Mg<sub>4</sub>AsSe<sub>2</sub>Cl [I4/mmm] was studied in GGA-PBEsol, where its cell volume per atom equals 20.3 A^3/atom.
AlCu<sub>3</sub>S<sub>4</sub> [I-42m] was studied in HSE, where its formation energy from the elements equals -0.52 eV/atom.
RbNbTe2 [P-6m2] was studied in HSE, where its calculated smallest valence-to-conduction band gap at the same k-point equals 0.881 eV.
CuLa<sub>2</sub>Si [Pmmm] was studied in r²SCAN+SOC, where its density of states within about 0.2 eV of the Fermi energy equals 0.666 states/eV per atom.
Pb2In2STe4 [P-3m1] was studied in DFT-LDA, where its formation energy from the elements equals -0.35 eV/atom.
Ru2Ag [P-6m2] was studied in PBEsol+SOC, where its density of states within about 0.2 eV of the Fermi energy equals 0.816 states/eV per atom, its largest single-site spin moment (m<sub>max</sub>) equals 0.643 Bohr magnetons and its maximum on-site orbital magnetic moment (absolute value) equals 0.019 Bohr magnetons.
Within GGA-PBEsol, AlWO<sub>4</sub> [C2/m] (shear strain of +4.5% between the [100] and [010] directions) is found to have a ΔE vs. the undeformed cell of 9.102 meV atom⁻¹ and a stress in shear of 6.527 GPa.
Ca2SbI [R-3m] was studied in GGA-PBEsol, where its hole effective mass m<sub>h</sub>* harmonically averaged over directions equals 0.451 m₀, its VRH shear modulus G equals 16.28 GPa, its aggregate Young's modulus Y (VRH) equals 40.88 GPa, its elastic tensor component C<sub>11</sub> equals 54.14 GPa and its elastic tensor component C<sub>12</sub> equals 18.41 GPa.
PdNiAuSn [I-4m2] was studied in rev-vdW-DF2, where its cell volume per atom equals 15.9 A^3/atom.
Within MACE-MPA-0 (machine-learned potential), PtYAs [P6<sub>3</sub>mc] is found to have a wavenumber of the lowest-lying optical phonon at the Brillouin zone centre (negative if imaginary) of 61.57 cm⁻¹.
Mg3ZnSi2O8 [Cm] (+2% uniaxial strain along [001]) was studied in MACE-MPA-0 (machine-learned potential) (remark: without LO-TO splitting), where its maximum zone-center phonon frequency (no LO-TO splitting) equals 786 cm⁻¹.
Co<sub>2</sub>CaB<sub>2</sub>O [I4/mmm] was studied in r²SCAN, where its density of states within about 0.4 eV of the Fermi energy equals 0.211 states/eV per atom and its ω<sub>max</sub>(Γ) of the simulation cell equals 618.6 cm⁻¹.
paraguanajuatite (bismuth selenide) (-4.5% axial strain along [0001] at fixed cross-section) was studied in PET-OMAD-S+D3(BJ) (machine-learned potential), where its ΔE vs. the undeformed cell equals 12.09 meV atom⁻¹ and its uniaxial stress σ (positive in tension) equals -3.349 GPa.
Within HSE, Pt<sub>3</sub>S<sub>2</sub>Se<sub>4</sub> [P3m1] (at the lattice parameters of Sn<sub>3</sub>S<sub>2</sub>Se<sub>4</sub>) is found to have a calculated smallest valence-to-conduction band gap at the same k-point of 1.245 eV.
Within HSE06+D3(BJ), VNbS<sub>3</sub>Te [P3m1] is found to have a density of states within about 0.2 eV of the Fermi energy of 0.286 states/eV per atom, a spin polarisation of the electronic states near the Fermi level of 68.18 % and a largest single-site spin moment (m<sub>max</sub>) of 1.024 Bohr magnetons.
Within PET-OMat-S (machine-learned potential), karelianite (vanadium sesquioxide) ((10-10) plane strained biaxially by -1.2%) is found to have a cell volume per atom of 10.6 A^3/atom. Experiment gives unstrained V2O3 (R-3c) a volume of 9.88 Å³/atom (diffraction).